- C₃H₂₀Cl₂N₂O₅Pt (P1̄), at p = 1 GPa: HSE06+D3(BJ) average volume per atom 8.5 Å3/atom [experimental value: C3H20Cl2N2O5Pt (P-1) at ambient pressure: volume 9.32 Å³/atom (150 K, diffraction)]
- ordered Ga₀.₇₅Al₀.₂₅Se₀.₆₂₅S₀.₃₇₅ (P3m1), at p = 3 GPa: CAM-B3LYP calculated direct gap E_g,dir 4.979 eV
- WCo2Pt (I4/mmm), at 5 GPa: EAM (force field) (remark: doubtful) average volume per atom 13.1 Å3/atom
- IrNi6Au (P4/mmm), on the lattice of IrNi6Cu: PBEsol+DMFT largest long-lived d-shell local moment in the paramagnetic state 0.301 μ_B, maximum equal-time d-shell moment 1.048 μ_B, effective mass enhancement 1.705
- ordered La₂PtPdAs₁.₅P₀.₅ (C2), +1% (001) biaxial strain: DFT (PBEsol) average in-plane stress (tensile positive) 2.382 GPa
- Cd₂SO₄ (P2/c): r2SCAN+D3(BJ) mean first-shell distance at the Cd site 2.310 Å
- MnSe (P6₃/mmc), up-up-down-down antiferromagnetic order: PBEsol+SOC calculated energy gap 0.00 eV [experimental value: MnSe (NaCl type, Fm-3m): band gap 2.5 eV]
- zircon-type ScVO4 (I41/amd), +2% biaxial strain in the (001) plane: AK13 calculated energy gap 3.22 eV [experimental value: unstrained ScVO4 (I41/amd): optical gap 3.49 eV (77 K, lowest band of the luminescence excitation spectrum)]
- TiPtAl₂ (P4/mmm): PBEsol+DMFT largest long-lived d-shell local moment in the paramagnetic state 0.166 μ_B, maximum equal-time d-shell moment 1.630 μ_B, effective mass enhancement 1.134
- Ca₂BiTaO₆ (Amm2): MACE-MPA-0+D3(BJ) (machine-learned potential) formation enthalpy -2.61 eV atom⁻¹
- Fe₄Co₃ (I4/mmm), at p = 16 GPa: SevenNet-0 (machine-learned potential) average volume per atom 9.7 Å3/atom
- CuRh₅Al₉ (R3), at p = 3 GPa: r2SCAN meta-GGA calculated energy gap 0.00 eV
- PtNi₂Al₃ (P4/mmm), lattice fixed to that of MnNi₂Al₃: LAK calculated energy gap 0.00 eV
- MgTe (P4₂/mnm), +1% axial strain along [100] at fixed cross-section: TASK median optical transition energy 7.201 eV
- CoNi₁₂Au₃ (P4/mmm), lattice fixed to that of CoNi₁₂Cu₃: PET-OMat-S (machine-learned potential) bulk modulus B_0 301 GPa
- Pb₃CdSe₂Te₂ (R3̄m), +1.5% (112̄0) biaxial strain: B3PW91 calculated energy gap 1.36 eV
- Ga₅NAs₄ (Imm2): GFN1-xTB (tight binding) wavenumber of the lowest-lying optical phonon at the Brillouin zone centre (negative if imaginary) 53.39 cm^-1
- ordered K₀.₅Rb₀.₅UO₃ (Fm3̄m), ε_[111] = +3%, uniaxial: MACE-MPA-0 (machine-learned potential) strain energy per atom 5.922 meV atom⁻¹, uniaxial stress (tension positive) 3.888 GPa
- BaCa₂Sn (Cmcm), +0.8% (001) biaxial strain: HSE06 hybrid DFT DOS near E_F (about ±0.2 eV) 0.214 states/eV per atom, strain energy per atom 0.676 meV atom⁻¹, average in-plane stress (tensile positive) 0.324 GPa
- Cd5Zn2Se7 (R3m): DFT (PBEsol) average volume per atom 26.5 Å3/atom
- CuMn2IO6 (R3): DFT (PBEsol) formation enthalpy -0.93 eV atom⁻¹
- AgGa₂S₃Br (Cm), lattice fixed to that of AgGa₂S₃I: SCAN calculated direct gap E_g,dir 1.621 eV
- KHgTe (C2/m): DFT (PBEsol) (remark: doubtful) one-third of the trace of the high-frequency dielectric tensor 9.333, static refractive index n(0) averaged over directions 3.055
- PbSe (Pm-3m): MS-B86bl average volume per atom 26.6 Å3/atom [experimental value: PbSe (Fm-3m): volume 28.45 Å³/atom (120 K, diffraction)]